First-principles data

[r2SCAN] YNbN2 [P63/mmc], +1.5% biaxial strain in the (0001) plane: E(ε) − E(0) = 8.734 meV per atom, mean biaxial stress (tension positive) = 7.545 GPa
[HSE06] Ca2ScSe3 [Immm]: atomic volume = 23.7 Å^3/atom
[TM] Zn2SiO4 [I-42m], 12 GPa (remark: doubtful: it relaxed to a cell whose proportions differ from the given one's by over 8%): atomic volume = 11.1 Å^3/atom; vs experiment: Zn2SiO4 (R-3) at ambient pressure: volume = 12.46 Å³/atom (diffraction)
[r2SCAN] Y4GaSi3 (yttrium gallium silicide) [Cm]: density of states within about 0.2 eV of the Fermi energy = 0.555 states/eV per atom
[SevenNet-0 (machine-learned potential)] Na2Li2PtO4 (sodium lithium platinum oxide) [C2/m] (remark: without LO-TO splitting): highest phonon wavenumber at q = 0 (without LO–TO splitting) = 569 cm⁻¹
[GW (G0W0@r2SCAN)] Ga2TeSe [P-6m2], uniaxial strain ∥ [11-20]: +2.4%, transverse dimensions constant: calculated smallest valence-to-conduction band gap at the same k-point = 1.071 eV; vs experiment: GaTe0.5Se0.5 (alloy, monoclinic, C2/m): band gap = 1.8 eV (nanostructure, photoluminescence)
[PBEsol+DMFT] CoCuPd8 intermetallic [Cmmm]: maximum PM-phase persistent d-shell moment = 1.932 μ_B, largest instantaneous d-shell magnetic moment = 2.031 μ_B
[vdW-DF3-opt2] HgNi intermetallic [Pm-3m]: density of states within about 0.2 eV of the Fermi energy = 0.603 states/eV per atom, ⟨vF⟩ = 5.571 10⁵ m/s
[MS-B86bl] BaSrYAsO6 [F-43m] (remark: doubtful): hole conductivity effective mass (directional harmonic mean) = 1.408 m_e
[r2SCAN] Au4AgIn intermetallic [C2/m], uniaxial strain ∥ [001]: +0.8%: density of states within about 0.2 eV of the Fermi energy = 0.296 states/eV per atom, E(ε) − E(0) = 0.265 meV per atom, uniaxial stress σ (positive in tension) = 0.359 GPa
[PBEsol+SOC] SrVO2 (strontium vanadium oxide) [R-3m] (remark: not the ground state): calculated electronic band gap = 0.00 eV
[PBEsol] MgAs2O6 [P-31m], uniaxial strain ∥ [11-20]: -0.8%: E(ε) − E(0) = 0.595 meV per atom, uniaxial stress σ (positive in tension) = -2.367 GPa
[WC] Pb4SSeTe2 [R3m], 3 GPa: calculated electronic band gap = 0.34 eV
[r2SCAN] WFe2Ni intermetallic [P4/mmm], 5 GPa: volumetric strain = -2.057 %
[r2SCAN] CaAg2Ga3 intermetallic [P6/mmm]: theoretical density = 6.721 g/cc, avg. NN distance rNN = 2.791 Å, length of lattice vector a = 5.480 Å, c lattice constant = 4.417 Å, ⟨dNN⟩ (Ag site, 6-fold coordination) = 2.717 Å
[SCAN+rVV10] NiRe2O8 (nickel rhenium oxide) [P-3m1], (0001) in-plane biaxial strain of +3%, no out-of-plane cell relaxation: net magnetic moment μ = 0.18 Bohr magnetons per atom
[PBEsol] InAl2GaSb4 (indium aluminum gallium antimonide) [I-4]: compression modulus = 50 GPa
[r2SCAN] Cu2HgBrCl2I [P1], (001) in-plane biaxial strain of +1.6%: calculated electronic band gap = 0.41 eV
[PBEsol] BaSr3Pt4Ni4 intermetallic [Pmm2]: density of states within about 0.4 eV of the Fermi energy = 0.663 states/eV per atom, VRH shear modulus G = 44.15 GPa, Young's modulus E in the Hill approximation = 116.8 GPa, highest zone-center phonon frequency of the computed cell = 202.9 cm⁻¹, ΔE_mix vs. Imma SrPtNi and Imma BaPtNi = 6.240 meV per atom, Poisson's ratio (Voigt–Reuss–Hill average) = 0.323
[HSEsol] W2Ta [Cmmm]: atomic volume = 16.1 Å^3/atom
[PBEsol] PtAuSn4 intermetallic [P4/mmm]: basal-plane ρλ = 14.57 10⁻¹⁶ Ω m², ρλ product along [001] = 10.17 10⁻¹⁶ Ω m², Poisson's ratio (Voigt–Reuss–Hill average) = 0.433, longitudinal sound velocity vl (polycrystalline) = 3.259 km/s, vt (polycrystal) = 1.117 km/s, Debye characteristic temperature from elastic data = 131.8 K
[HISS] Sn4PbSi3 (tin lead silicide) [R3m]: compression modulus = 58 GPa
[MN12-SX] RuPSe [P21/c], (001) in-plane biaxial strain of +1.5%: calculated smallest valence-to-conduction band gap at the same k-point = 1.535 eV
[SG4] Ba2Sr2InGa3Al4 [I4mm]: density of states within about 0.4 eV of the Fermi energy = 0.378 states/eV per atom
[HSE06] ZnMoO4 (zinc molybdenum oxide) [P2/c] (remark: without LO-TO splitting): highest phonon wavenumber at q = 0 (without LO–TO splitting) = 917 cm⁻¹; vs experiment: highest zone-centre phonon = 878 cm⁻¹ (powder, FT-Raman)
[HISS+SOC] LaPtNiAl intermetallic [R3m]: density of states within about 0.2 eV of the Fermi energy = 0.445 states/eV per atom, ⟨vF⟩ = 5.460 10⁵ m/s
[MN15] TiCoCuSn intermetallic [F-43m]: calculated electronic band gap = 1.64 eV
[PBEsol] PdSnTe [F-43m] (remark: doubtful): bulk resistivity at room temperature = 54.0 μΩ-cm
[r2SCAN+SOC] Mg3La3AlGa2Si3 [C2]: calculated electronic band gap = 0.00 eV
[PBEsol] ScYN2 (scandium yttrium nitride) [Pmm2]: enthalpy of formation = -1.89 eV/atom
[r2SCAN] BaMg5P4 (barium magnesium phosphide) [P-3m1], uniaxial strain ∥ [1-100]: +0.75% (remark: without LO-TO splitting): highest phonon wavenumber at q = 0 (without LO–TO splitting) = 358 cm⁻¹
[BEEF-vdW] La2AgCu intermetallic [Fm-3m]: compression modulus = 50 GPa